{"formula": "orthorhombic SrTeS3", "sg": "Pna2_1", "xc": "r2SCAN+rVV10", "mass density [g/cm^3]": 3.88, "E_hull (compound itself excluded from the hull) [meV per atom]": 25, "crystal binding energy relative to isolated atoms [eV/atom]": 3.75}
{"formula": "Ti2Ni3Cu3", "sg": "R32", "xc": "r²SCAN", "modulus of rigidity [GPa]": 57, "tensile modulus [GPa]": 155}
{"formula": "Sr5Ru19P12", "sg": "P-62m", "xc": "r²SCAN", "mass density [g/cm^3]": 8.19, "E_hull (compound itself excluded from the hull) [meV per atom]": 107, "crystal binding energy relative to isolated atoms [eV/atom]": 5.40, "density of states at the Fermi energy [per eV per atom]": 0.71}
{"formula": "monoclinic LaSeS", "sg": "P2_1/c", "xc": "r²SCAN", "atomic volume [Å³ per atom]": 24.6}
{"formula": "monoclinic PmS2", "sg": "P2_1/c", "xc": "r²SCAN", "remark": "4f moments left out", "net magnetization [μ_B/atom]": 0.00}
{"formula": "monoclinic MnNbOF5·4H2O", "sg": "P2_1", "xc": "r2SCAN+U+rVV10", "mass density [g/cm^3]": 2.77, "E_hull (compound itself excluded from the hull) [meV per atom]": -5, "expt.": "MnNbOF5(H2O)4 (orthorhombic): density = 2.91 g/cm³ (powder, X-ray density)"}
{"formula": "TiPtZn2", "sg": "Cmcm", "case": "neutral Zn vacancy", "xc": "r²SCAN", "ΔM_tot per vacancy [μ_B]": 0.00}
{"formula": "LaPt4B", "sg": "P6/mmm", "xc": "r²SCAN", "modulus of rigidity [GPa]": 71, "tensile modulus [GPa]": 189}
{"formula": "(10-10)-oriented wurtzite GaN surface", "case": "atoms: as cut, against: CdTe", "xc": "band alignment in G0W0 (on r2SCAN's bands)", "G0W0 ionization potential [eV]": 6.86, "G0W0 electron affinity [eV]": 3.35, "ΔE_c relative to CdTe (G0W0) [eV]": 1.14, "G0W0 hole injection barrier from CdTe [eV]": 0.57, "G0W0 barrier min(Φ_e, Φ_h) for injection from CdTe [eV]": 0.57, "expt.": "electron affinity = 4.06 eV ((10-10) face, scanning tunnelling spectroscopy in vacuum); GaN (P63mc): ionisation energy = 7.5 eV (p-type; sum of electron affinity and band gap)"}
{"formula": "Pd3Hg", "sg": "I4/mmm", "case": "neutral Pd vacancy", "xc": "r2SCAN with the RPA's correction", "formation energy of a neutral Pd vacancy including the random phase approximation correction [eV]": 1.25}
{"formula": "(0 1 0)-oriented orthorhombic ordered TlTe0.5S1.5 surface", "sg": "Pnma", "xc": "r²SCAN", "surface energy per unit area [J m-2]": 0.14}
{"formula": "SnGeTe3", "sg": "P-31m", "case": "neutral Te vacancy, Te-rich", "xc": "r2SCAN+rVV10", "formation enthalpy [eV]": 0.95}
{"formula": "monoclinic Hf2GeO6", "sg": "C2/m", "xc": "r2SCAN+U", "incompressibility [GPa]": 224}
{"formula": "(1 1 0)-oriented tetragonal Ta4MoAs4 surface", "sg": "I4/m", "case": "slab: large", "xc": "r²SCAN", "E_ad of H using r²SCAN [eV]": -0.266}
{"formula": "(1 1 0)-oriented tetragonal YZr2N3 surface", "sg": "I4/mmm", "xc": "r²SCAN", "remark": "on (110), next to N and Zr", "E_a(H2* dissociation, r2SCAN) [eV]": 0.39, "H2 dissociation barrier starting from the gas-phase molecule at the r2SCAN level [eV]": 0.294, "adsorption energy ΔE_ads of H2 dissociated into neighboring fragments, calculated with r2SCAN [eV]": -0.15, "energy of the H2 dissociation transition state with the r2SCAN functional [eV]": 0.29}
{"formula": "tetragonal CuCd2InS4", "sg": "I-42m", "xc": "r²SCAN", "formation energy of the most stable exchange antisite pair [eV]": 0.21}